rSCAN predicts that LiCa2AgCl6 in R3 (+2% biaxial strain in the (0001) plane) has an electron effective mass of 0.53 m_e.
DFT-PBEsol predicts that MgBe2Zn2S5 (magnesium beryllium zinc sulfide) in R3m, rhombohedral (30% unlike-species pairs, R3m ordering) has a calculated band gap of 2.62 eV.
G0W0+BSE predicts that Be1 S3 Se1 Zn3 in Cm, monoclinic has a refractive index at 589 nm with excitons of 2.469.
hybrid DFT (HSE06) predicts that MgHg2Zn2S5 in C2221 has a volume of 22.8 Å³/atom.
DFT (r2SCAN) gives intermetallic CaIr2In2 in I4/mmm, tetragonal a density of states within about 0.2 eV of the Fermi level of 0.414 states/eV per atom.
As measured, CuGaSe2 (I-42d) has a volume of 21.76 Å³/atom (293 K, diffraction). r²SCAN+D3(BJ) predicts that CuGaSe2 in Ibam has a volume of 21.6 Å³/atom.
DFT (r2SCAN) predicts that intermetallic Cr3Rh7 in C2/m, monoclinic (remark: not the ground state) has a density of 10.69 g/cm³, a mean distance to the nearest neighbour of 2.630 Å, a lattice constant a of 13.71 Å, a lattice constant b of 3.802 Å, a lattice constant c of 5.347 Å and a β of the conventional cell of 102.5 °.
PET-OMAD-S (machine-learned potential) gives filled skutterudite LaOs4As12 (external pressure of 3 GPa) a volume of 17.9 Å³/atom.